Simulation summary

Calculations on an ultrathin sheet of In5GaTe3Se3 with r²SCAN yield a unit cell dimension a of 7.180 Å, a length of lattice vector b of 12.39 Å, a mean distance to the closest neighbouring atom of 2.645 Å, a height difference Δz between the highest and lowest atoms of 5.587 Å and an average distance from In to its 4 nearest neighbors of 2.758 Å. With HSEsol, we obtain for Al4AsP3 (space group P-43m) (remark: doubtful: it includes the strain energy of another functional's geometry) a mixing enthalpy with respect to F-43m AlP and F-43m AlAs of 5.227 meV/atom. With GGA-PBEsol, we obtain for PdPtNi2Ge2Si2 (space group #6) a calculated bandgap of 0.0 eV. Calculations on the (001) facet of rutile chromium(IV) oxide (5.8 Å film) with GGA-PBEsol (remark: doubtful) yield a highest spin magnetic moment among all atomic sites of 2.007 μ_B. With LDA, we obtain for a sheet of Janus SnSSe (space group P3m1) (1 layer) a formation energy from the elements of -0.4 eV/atom. Calculations on an ultrathin sheet of ordered Bi3SbSe3.5S2.5 with GGA-PBEsol yield a mean distance to the closest neighbouring atom of 2.747 Å, a height difference Δz between the highest and lowest atoms of 7.024 Å, a unit cell dimension a of 8.053 Å, a length of lattice vector b of 8.060 Å, an average distance from Se to its 3 nearest neighbors of 2.895 Å and an average distance from S to its 3 nearest neighbors of 2.753 Å. With r²SCAN, we obtain for neutral interstitial Y (Y(i)) in yttrium orthoniobate (space group #4) (24-atom cell) a total magnetic moment per cell of 1 μ_B and a highest spin magnetic moment among all atomic sites of 0.585 μ_B. Calculations on a sheet of SnGeS4 with SCAN yield a calculated largest energy gap near the Fermi level of 1.235 eV and a calculated occupied-unoccupied gap of 1.235 eV. With PBE+D3, we obtain for γ-gallium monoselenide (space group #160) a calculated lowest direct bandgap of 0.947 eV. Experimentally, it has a band gap of 2.0 eV. With GGA-PBE, we obtain for the (010) facet of monoclinic hafnium(IV) oxide (space group #14) (5.2 Å film) (remark: doubtful: it includes the strain energy of another functional's geometry) a surface energy of 2.6 J/m^2. With SCAN, we obtain for P incorporated on the N sublattice (P(N)) in wurtzite boron nitride (1 in 24) (remark: doubtful: it includes the strain energy of another functional's geometry) a substitution energy E_sub of 6.8 eV. With GGA-PBE, we obtain for the (010) facet of ZrWGe2Si2 (space group #38) (7.1 Å film) a WF of 4.0 eV. With LDA, we obtain for N incorporated on the O sublattice (N(O)) (next to 2 Si and 1 Sn) in ordered Sn0.25Si0.75O2 (space group #65) (12.5% N) (remark: doubtful) a highest spin magnetic moment among all atomic sites of 0.482 μ_B. Calculations on a neutral missing Rb atom (V(Rb)) in Rb2PdAgF6 (space group #139) (30-atom cell, from the pure elements) with rev-vdW-DF2 (remark: doubtful: it includes the strain energy of another functional's geometry) yield a defect formation energy of 4.2 eV. With r²SCAN, we obtain for As incorporated on the P sublattice (As(P)) in o-zirconium ruthenium phosphide (25% As) an electronic density of states near the Fermi level (within about 0.4 eV) of 0.524 states/eV per atom. Calculations on a neutral missing Tl atom (V(Tl)) in TlAlPAs (space group #156) (36-atom cell, from the pure elements) with LDA (remark: doubtful: it includes the strain energy of another functional's geometry) yield a defect formation energy of 1.3 eV. Calculations on the (10-10) facet of 1T-lithium titanium disulfide (space group #164) (14.7 Å film) with GGA-PBE yield an electronic density of states near the Fermi level (within about 0.2 eV) of 0.515 states/eV per atom. With PBEsol+D3(BJ), we obtain for an ultrathin sheet of ordered GaTe0.5Se0.5 (space group #156) (3 layers) an energy of cleavage of 0.5 J/m^2. Calculations on an ultrathin sheet of CdI2-type hafnium(IV) selenide (1 layer) with r²SCAN+rVV10 (remark: doubtful: it includes the strain energy of another functional's geometry) yield a formation energy from the elements of -1.5 eV/atom. Calculations on TaMoCN (space group #187) with PET-MAD-S 1.6 (machine-learned potential) yield a mean atomic volume of 11 Å³/atom. With PBE+D3(BJ), we obtain for the (100) surface of orthorhombic ZnSiN2 (space group Pna21) (10.6 Å film) an electron affinity of 3.3 eV. With GGA-PBEsol, we obtain for a neutral N vacancy in wurtzite AlN (space group P63mc) (under -0.5% of biaxial strain in the (0001) plane, 36-atom cell) an average outward movement of the atoms coordinating the defect site of -0.022 Å and a maximum host-atom displacement of 0.060 Å. Calculations on a neutral missing B atom (V(B)) in w-boron monoarsenide (36-atom cell) with r²SCAN+D3(BJ) yield a highest spin magnetic moment among all atomic sites of 0.154 μ_B. With GGA-PBEsol, we obtain for Si incorporated on the Al sublattice (Si(Al)) in S-phase MgCuAl2 (1 in 16) an electronic density of states near the Fermi level (within about 0.4 eV) of 0.263 states/eV per atom.